Calculated properties

Task: estimate the SCAN+rVV10 result for Al₂Sn₄O₁₁ (P-1).
Answer: cell volume per atom 12.4 Å3/atom

Task: estimate the PET-OMat-S (machine-learned potential) result for AlSH (P-6m2).
Answer: cell volume per atom 11.1 Å3/atom

Q: What does DFT-r2SCAN give for Ba₂STe (R3m)?
A: The cell volume per atom is 38.2 Å3/atom.

Q: What does DFT (LDA) give for delta-WN (P-6m2)?
A: The cell volume per atom is 9.9 Å3/atom.
As measured, it has a volume of 10.23 Å³/atom (diffraction).

Task: estimate the OFR2 result for Ta₂Al₃In (Fmmm).
Answer: cell volume per atom 21.8 Å3/atom

Task: estimate the PET-OMat-S (machine-learned potential) result for vacancy-ordered double perovskite Rb₂SnBr₆ (Fm-3m).
Answer: cell volume per atom 37.3 Å3/atom

Q: What does DFT-HSE06 give for Cr₄Mg (I4/m)?
A: The cell volume per atom is 12.3 Å3/atom.

Q: What does r2SCAN+D3(BJ) give for In2Ga2S3Se (Cm) (+3% biaxial strain in the (100) plane)?
A: The cell volume per atom is 25.7 Å3/atom.

Q: What does PET-MAD-S 1.6 (machine-learned potential) give for SnSi7 (P-4m2) (+2.4% biaxial strain in the (001) plane)?
A: The cell volume per atom is 22.4 Å3/atom.

Task: estimate the DFT-r2SCAN result for MnTe (P42/mnm) (remark: not the ground state).
Answer: cell volume per atom 33.9 Å3/atom
As measured, MnTe (P63/mmc) has a volume of 24.89 Å³/atom (diffraction).

Task: estimate the DFT-PBEsol result for Ag₅Sn (R32) (+2.4% biaxial strain in the (10-10) plane).
Answer: cell volume per atom 18.0 Å3/atom

Task: estimate the SevenNet-l3i5 (machine-learned potential) result for SrFe2S4 (I4/m).
Answer: cell volume per atom 19.4 Å3/atom

Q: What does rVV10 give for NbVS3Te (P3m1)?
A: The cell volume per atom is 20.9 Å3/atom.

Task: estimate the r2SCAN+D3(BJ)-ATM result for BaCaPdO4 (P2/m).
Answer: cell volume per atom 16.5 Å3/atom

Task: estimate the DFT-r2SCAN result for Ru₂CuNi (Pmm2).
Answer: cell volume per atom 12.4 Å3/atom

Q: What does GFN1-xTB (tight binding) give for InAl₂P₃ (I-4m2) (+2% biaxial strain in the (001) plane)?
A: The cell volume per atom is 23.4 Å3/atom.

Q: What does DFT (LDA) give for MgPtNiAl (F-43m)?
A: The cell volume per atom is 13.4 Å3/atom.

Q: What does HSEsol give for ZrAuCuZn (F-43m)?
A: The cell volume per atom is 16.0 Å3/atom.

Task: estimate the GFN1-xTB (tight binding) result for Pt (Fm-3m) (+2.25% biaxial strain in the (111) plane).
Answer: cell volume per atom 17.3 Å3/atom
Experiment gives unstrained Pt (Fm-3m) a volume of 15.08 Å³/atom (diffraction).

Q: What does DFT (LDA) give for HfZrMoRh (P4mm) (at 6 GPa)?
A: The cell volume per atom is 16.5 Å3/atom.

Q: What does DFT-HSE06 give for SiGe (C2/m) (at 2 GPa)?
A: The cell volume per atom is 20.9 Å3/atom.

Q: What does PET-OMAD-S (machine-learned potential) give for Ga₂AlInP₄ (Cm)?
A: The cell volume per atom is 21.6 Å3/atom.

Q: What does DFT-PBEsol give for BaSbO2Cl (Cmcm)?
A: The cell volume per atom is 20.3 Å3/atom.
As measured, it has a volume of 20.63 Å³/atom (diffraction).

Q: What does PET-OMat-S (machine-learned potential) give for Sb₂Ga₂AlN₅ (R3m)?
A: The cell volume per atom is 14.7 Å3/atom.